PBE gives WC-type niobium(III) nitride in P$\bar{6}$m2 a density of states within about 0.2 eV of the Fermi energy of 0.122 states/eV per atom.
PBEsol predicts that the (11$\bar{2}$0) facet of C1 N1 Nb1 Ta1 in R3m (d$_{slab}$ = 4.7 Å) has a ⟨d$_{NN}$⟩ of 2.130 Å, a z$_{max}$ − z$_{min}$ of the slab's atomic positions of 3.177 Å and a shortest interatomic distance of 2.066 Å.
PBE predicts that a Ge substitutional on Al in Al3 Sb3 Zr10 in P$\bar{6}$2m (sublattice concentration 1/6) has an energy of substitution of -0.9 eV.
PBEsol predicts that a (110)-cut slab of WSi$_{2}$ (tungsten silicide) (thickness ≈ 11 Å) has a vacuum work function of 4.4 eV.
PBEsol gives the (110) surface of monoclinic Nb6C5 in C2/m (4.5 Å film) a vacuum work function of 3.4 eV.
LDA predicts that a Ga substitutional on Si in ordered Hf$_{0.5}$Zr$_{0.5}$SiSe$_{0.75}$S$_{0.25}$ in Cm (sublattice concentration 1/16) has a calculated energy gap between occupied and unoccupied states of 0.000 eV.
PET-MAD-S 1.6 (machine-learned potential) gives an In substitutional on Zn (site 1 of 5) in ordered ZnSe$_{0.4}$Te$_{0.6}$ in Cm (sublattice concentration 1/15) an energy of substitution of 0.6 eV.
r2SCAN+D3(BJ) predicts that As1 Ba4 Bi1 in Cmcm has a density of states within about 0.4 eV of the Fermi energy of 0.530 states/eV per atom.
Experiment gives ZrSiO4 (I41/amd) a volume of 10.95 Å³/atom (diffraction). PBEsol gives ZrSiO$_{4}$ (zirconium(IV) silicate) in P2 a volume of 17 Å³/atom.
PBEsol gives the (11$\bar{2}$0) facet of ordered In$_{0.5}$Ga$_{0.5}$Sb in P3m1 (d$_{slab}$ = 6.7 Å) an electron affinity (EA) of 4.5 eV.
PBEsol predicts that O7 Sc2 Ti2 in C2/m has a calculated energy gap of 3.7 eV.
PBE predicts that the (100) facet of N5 Sc4 Y1 in C2/m (d$_{slab}$ = 4.7 Å) has a vacuum work function of 3.8 eV.
MACE-MPA-0+D3(BJ) (machine-learned potential) predicts that Ge2 S6 Sn1 in C2 has a ΔE$_{f}$ of -0.4 eV per atom.
SevenNet-l3i5+D3(BJ) (machine-learned potential) gives the (100) surface of In2AlAs2Sb in Imm2 (4.3 Å film) a surface energy of 0.6 J/m².
rev-vdW-DF2 predicts that the neutral Te vacancy in Pt1 Te1 in R$\bar{3}$m (platinum-rich, 28 atoms/cell) has a formation enthalpy of 1.8 eV.
Measurements on La1 Mn1 Si1 (P4/nmm) find a work function of 3.2 eV. PBEsol predicts that the (100) facet of La1 Mn1 Si1 in P4/nmm (d$_{slab}$ = 10.0 Å) has a vacuum work function of 2.9 eV.
EAM (force field) predicts that the (110) facet of Ag2 Mg1 in C2/m (d$_{slab}$ = 11.9 Å) has a surface energy of 0.8 J/m².
MACE-MPA-0 (machine-learned potential) predicts that ordered Ge$_{0.5}$Si$_{0.5}$O$_{2}$ in C222$_{1}$ has a volume of 16 Å³/atom.
PBE gives the (101) facet of Br2 Cs2 I4 Sn1 in I4/mmm (d$_{slab}$ = 6.8 Å) an electron affinity (EA) of 4.9 eV.
PBE predicts that the (010) facet of As1 In3 P1 Sb1 in Imm2 (d$_{slab}$ = 8.7 Å) has an electron affinity (EA) of 4.0 eV.
MACE-MPA-0 (machine-learned potential) predicts that Co1 Cu3 in Pm$\bar{3}$m has a volume of 12 Å³/atom.
PBEsol predicts that the (100) facet of ordered Si$_{1.5}$Ge$_{0.5}$C in I$\bar{4}$m2 (d$_{slab}$ = 9.8 Å) has a ⟨d$_{NN}$⟩ of 1.956 Å, a z$_{max}$ − z$_{min}$ of the slab's atomic positions of 9.582 Å and a shortest interatomic distance of 1.808 Å.
PBEsol predicts that a neutral Sc vacancy (site 1 of 2) in LaYSc2O6 in R3 (30-atom cell) has an average outward breathing displacement of the defect's nearest neighbours of 0.246 Å and a maximum displacement of a host atom from its unrelaxed position of 1.658 Å.
PBE+D3(BJ) predicts that the neutral W vacancy (next to 4 S and 2 Se) in ordered W$_{0.5}$Mo$_{0.5}$S$_{1.75}$Se$_{0.25}$ in Cm (24 atoms/cell) has an average outward breathing displacement of the defect's nearest neighbours of -0.010 Å and a maximum displacement of a host atom from its unrelaxed position of 0.463 Å.